{"formula": "VRhSn", "sg": "F-43m", "xc": "N12-SX", "calculated energy band gap [eV]": 1.39}
{"formula": "tetragonal CoNiAl2", "sg": "P4/mmm", "case": "fixed CoNiZn2 cell", "xc": "hybrid DFT (HSE06)", "calculated energy band gap [eV]": 0.00}
{"formula": "tetragonal LaBiO2Se", "sg": "I4mm", "xc": "hybrid DFT (HSE06)", "calculated energy band gap [eV]": 2.23}
{"formula": "tetragonal MgGa2Se4", "sg": "I-42m", "observed": "MgGa2Se4 (defect chalcopyrite-like, tetragonal, I-4): band gap = 2.96 eV (powder, 300 K, UV-Vis-NIR diffuse reflectance)", "xc": "hybrid DFT (HSE06)", "calculated energy band gap [eV]": 2.20}
{"formula": "trigonal Ga6N2P3As", "sg": "P3m1", "case": "ε_biax = +2% in the (0001) plane", "xc": "HISS", "calculated energy band gap [eV]": 0.00}
{"formula": "monoclinic Sc2Te3", "sg": "C2/c", "xc": "HISS+SOC", "calculated energy band gap [eV]": 0.58}
{"formula": "TiRu6P4", "sg": "P-6m2", "xc": "MS-B86bl", "calculated energy band gap [eV]": 0.00}
{"formula": "trigonal BaMg2Sb2", "sg": "P-3m1", "xc": "MS0", "calculated energy band gap [eV]": 1.18}
{"formula": "MoN2", "sg": "P-6m2", "xc": "SCAN", "calculated energy band gap [eV]": 1.00}
{"formula": "cubic Y2Sc6N", "sg": "Fm-3m", "xc": "hybrid DFT (HSE06)", "calculated energy band gap [eV]": 0.00}
{"formula": "monoclinic La6As2Se3S", "sg": "C2", "case": "fixed La6P2Se3S cell", "xc": "HSEsol", "calculated energy band gap [eV]": 0.00}
{"formula": "rhombohedral ScSbO3", "sg": "R3m", "case": "fixed InSbO3 cell", "xc": "hybrid DFT (HSE06)", "calculated energy band gap [eV]": 4.77}